{"formula": "SnS", "case": "sheet", "xc": "HSE06@PBE", "computed smallest direct gap [eV]": 2.102}
{"formula": "IrWO5", "sg": "Amm2, orthorhombic", "case": "(001) plane strained biaxially by +1.6%, remaining dimensions unchanged", "xc": "DFT-LDA", "density of states within about 0.2 eV of the Fermi level [states/eV per atom]": 0.289}
{"formula": "rutile-type IrO2", "case": "under uniaxial strain of -2% in the [001] direction", "xc": "DFT (r2SCAN)", "volume [Å³/atom]": 11, "observed": "unstrained IrO2 (P42/mnm): volume = 10.68 Å³/atom (diffraction)"}
{"formula": "ZnCl2", "case": "sheet, both in-plane lattice constants changed by -2%", "xc": "revPBE+D3(BJ)", "lowest optical phonon at the zone centre (negative if imaginary) [cm⁻¹]": 121.5}
{"formula": "In3GaS4", "case": "sheet", "xc": "MS2", "remark": "doubtful", "electron affinity [eV]": 4.4}
{"formula": "Ge5S4Se6", "sg": "P-3m1, trigonal", "xc": "PET-OMat-S (machine-learned potential)", "remark": "doubtful: it includes the strain energy of another functional's geometry", "formation energy [eV/atom]": -0.1}
{"formula": "MoW3S8", "sg": "R3m", "xc": "PBE+D3(BJ)", "lowest optical phonon at the zone centre (negative if imaginary) [cm⁻¹]": 130.8, "mean electronic relative permittivity": 12.08, "long-wavelength refractive index (mean over directions)": 3.476}
{"formula": "Te3MoO12", "sg": "Im-3m, cubic", "xc": "DFT (PBE)", "remark": "doubtful", "hole mass (harmonic mean over directions) [m_e]": 1.270}
{"formula": "Co2Ag3Cu11", "sg": "P3m1, trigonal", "xc": "PET-OMat-S (machine-learned potential)", "formation energy [eV/atom]": 0.1}
{"formula": "Be4Se3S", "sg": "P-43m", "xc": "HSE06@PBE", "computed band gap [eV]": 3.5}
{"formula": "HfSnS4", "sg": "P-3m1, trigonal", "xc": "HSE06@PBE", "computed band gap [eV]": 1.8}
{"formula": "RbNiSnO4", "sg": "Pnma, orthorhombic", "xc": "PBE+U", "volume [Å³/atom]": 16}
{"formula": "Cu2SbBr", "sg": "P3m1", "case": "at 1 GPa", "xc": "DFT-LDA", "density of states within about 0.4 eV of the Fermi level [states/eV per atom]": 0.382}
{"formula": "Ga7AlP3As5", "sg": "Cm", "case": "+0.8% biaxial strain in the (001) plane", "xc": "GFN1-xTB (tight binding)", "volume [Å³/atom]": 23}
{"formula": "β-Si3N4", "sg": "P63/m, hexagonal", "case": "(0001) plane strained biaxially by -0.75%", "xc": "GFN1-xTB (tight binding)", "electron effective mass [m_e]": 1.31, "observed": "Si3N4 (amorphous): electron mass = 0.5 m_e (film, approximate value)"}
{"formula": "Ga4P2AsSb", "sg": "Pmm2, orthorhombic", "xc": "DFT (PBE)", "remark": "doubtful: the gap is so narrow that the bands may be inverted", "hole mass (harmonic mean over directions) [m_e]": 0.066}
{"formula": "HfTiW2Si4", "sg": "Pmm2, orthorhombic", "xc": "DFT (PBE)", "formation energy [eV/atom]": -0.2}
{"formula": "Sb2Se3", "sg": "C2/m", "xc": "PBE0", "remark": "doubtful: the step to a band edge, which was taken from another method's bands, may not hold here", "computed band gap [eV]": 1.1, "observed": "Sb2Se3 (Pnma): band gap = 1.15 eV"}
{"formula": "CdZn3Se4", "sg": "P-43m, cubic", "case": "constrained to the CdZn3S4 lattice", "xc": "DFT-LDA", "computed band gap [eV]": 1.4, "observed": "CdZn3Se4 (alloy, F-43m): band gap = 2.46 eV (film, 15 K, photoluminescence)"}
{"formula": "GaAlAs2", "sg": "P3m1, trigonal", "xc": "DFT (PBEsol)", "lowest optical phonon at the zone centre (negative if imaginary) [cm⁻¹]": 60.11}
{"formula": "Ta3SiGe4", "sg": "P-43m, cubic", "xc": "DFT (PBEsol)", "density of states within about 0.2 eV of the Fermi level [states/eV per atom]": 0.693}
{"formula": "4H-SiC", "sg": "P63mc, hexagonal", "case": "under uniaxial strain of -0.5% in the [0001] direction", "xc": "PET-OMat-S (machine-learned potential)", "energy relative to the unstrained cell [meV/atom]": 0.446, "uniaxial stress, positive in tension [GPa]": -2.701}
{"formula": "HfZrO4", "sg": "P21/c, monoclinic", "case": "+3.38% shear deformation between [001] and [010]", "xc": "HSE06@PBE", "computed smallest direct gap [eV]": 5.725}
{"formula": "Pb6CdSe7", "sg": "R-3m", "xc": "BLYP", "computed smallest direct gap [eV]": 0.544}